Within PET-OMat-S+D3(BJ) (machine-learned potential), monoclinic La<sub>2</sub>O<sub>3</sub> (lanthanum oxide) [C2/m, No. 12] is found to have a V/N of 16 Å³ per atom. In experiments on La2O3 (Ia-3), the volume is 18.62 Å³/atom (diffraction).
Within PET-OMAD-S (machine-learned potential), Zr3Ti3C4 [C2] is found to have a V/N of 13 Å³ per atom.
Within LDA, orthorhombic AgPS [Pnma, No. 62] is found to have a V/N of 20 Å³ per atom.
Within PET-OMat-S (machine-learned potential), monoclinic Sc<sub>4</sub>TiVPd<sub>6</sub> intermetallic [C2/m, No. 12] is found to have a V/N of 17 Å³ per atom.
LaLuAg2Cu2Zn6 [Imm2] was studied in SevenNet-l3i5 (machine-learned potential), where its V/N equals 18 Å³ per atom.
Within PET-MAD-S 1.6 (machine-learned potential), Nb2Ge [P4/nmm] is found to have a V/N of 17 Å³ per atom.
Within HSE06+D3(BJ), trigonal ZrTi<sub>2</sub>Se<sub>6</sub> (zirconium titanium selenide) [P-3m1, No. 164] is found to have a V/N of 21 Å³ per atom.
monoclinic S<sub>3</sub>Se<sub>2</sub>Sn<sub>5</sub> [C2/m, No. 12] was studied in r2SCAN+rVV10, where its V/N equals 25 Å³ per atom.
Within PET-OMat-S (machine-learned potential), tetragonal Ag<sub>2</sub>BInS<sub>4</sub> [I-4, No. 82] is found to have a V/N of 21 Å³ per atom.
trigonal Mg<sub>3</sub>Pb<sub>2</sub>HgS<sub>6</sub> (magnesium lead mercury sulfide) [P3m1, No. 156] was studied in PET-OMat-S (machine-learned potential), where its V/N equals 28 Å³ per atom.
MgCaO2 [R-3m] was studied in PET-MAD-S 1.6+D3(BJ) (machine-learned potential), where its V/N equals 11 Å³ per atom.
rhombohedral GeSeSn<sub>4</sub>Te<sub>4</sub> [R3m, No. 160] was studied in HSE06, where its V/N equals 31 Å³ per atom.